How well do first-principles methods describe C4H3BrO4 (P-1)?

Volume
- calculated, r2SCAN+rVV10: 11.42 Å³/atom
- measured: 12.33 Å³/atom (299 K, diffraction)